DFT results

(C2H6)(CH4)(HCl)2(PBrF2) (No. 2) was studied in HSE, where its calculated band-gap energy equals 6.08 eV.
Within r²SCAN, Ba3Nb6Si4O26 (No. 157) is found to have a cell volume per atom of 14.1 Å³/atom. When Ba3Nb6Si4O26 (P-62m) is measured, the volume is 14.19 Å³/atom (diffraction).
Be2Sn2AsP3 (C2) was studied in strained cells' levels (r2SCAN, without spin-orbit coupling), where its DP constant for holes equals 2.5 eV.
Cu2Bi4Te (No. 12) was studied in r2SCAN+rVV10, where its enthalpy of formation equals 0.01 eV atom⁻¹.
Within r²SCAN, K3SbSeS3 (No. 161) is found to have a high-frequency dielectric constant ε∞ of 3.87.
LiInTi2O6 (No. 155) was studied in r²SCAN, where its enthalpy of formation equals -2.72 eV atom⁻¹.
Ag2Co2In(PO4)3 (No. 15) (temperature: 300) was studied in Boltzmann equation in PET-OMat, on a structure that the potential relaxed and DFT didn't (remark: without scattering by spins), where its MLIP-based phonon thermal conductivity in the b direction at room temperature from Boltzmann transport theory equals 0.78 W/(m K) and its c-axis lattice thermal conductivity at room temperature from the Boltzmann transport equation with a machine-learned potential equals 1.24 W/(m K).
LiCaMg4Pd (No. 63) (spin-orbit: if heavy) was studied in r²SCAN, where its electrical resistivity due to phonon scattering at room temperature in the direction of highest conductivity (r²SCAN plus any spin-orbit coupling correction) equals 12.00 μΩ cm, its r2SCAN electrical resistivity anisotropy ratio (max/min, including any SOC correction) equals 1.43, its ρph(77 K) from Ziman's formula (r2SCAN, with any SOC correction) equals 1.99 μΩ cm, its (1/ρ)(dρ/dT) of the phonon-limited resistivity at room temperature in r2SCAN with any SOC correction equals 0.369 % per K, its Drude relaxation time at room temperature (r2SCAN, with any spin-orbit correction) equals 15.6 fs and its plasma energy ħω_p calculated with r2SCAN, including any SOC shift equals 4.82 eV.
Within r²SCAN, CaPb2WO6 (Pa-3) is found to have a D_calc of 8.19 g/cc and a cohesive energy of 5.43 eV atom⁻¹.
CdBi2 (Pa-3) was studied in r2SCAN+rVV10, where its D_calc equals 9.49 g/cc, its formation energy with respect to competing phases equals 150 meV atom⁻¹, its cohesive energy equals 1.99 eV atom⁻¹ and its N(EF) equals 0.44 per eV per atom.
SbBO4 (No. 141) was studied in r²SCAN, where its cell volume per atom equals 9.0 Å³/atom.
Within HSE, SiPN3 (No. 9) is found to have a calculated minimum direct band gap of 5.85 eV.
Within r²SCAN, AgSbO3 (Pn-3) is found to have a modulus of elasticity in shear of 37 GPa and a Young's modulus E of 98 GPa.
Within r2SCAN+rVV10, Cs7NaPb8 (No. 205) is found to have a bulk modulus B0 of 12 GPa.
Ti3O5 (No. 12) was studied in r²SCAN, where its enthalpy of formation equals -3.22 eV atom⁻¹. In the lab, it shows a formation enthalpy of -2459.2 kJ/mol (A (low-temperature solid), 298 K).
Cs2AgTaTe4 (No. 5) was studied in DD-r2SCANH with spin-orbit coupling, where its calculated band-gap energy equals 2.34 eV.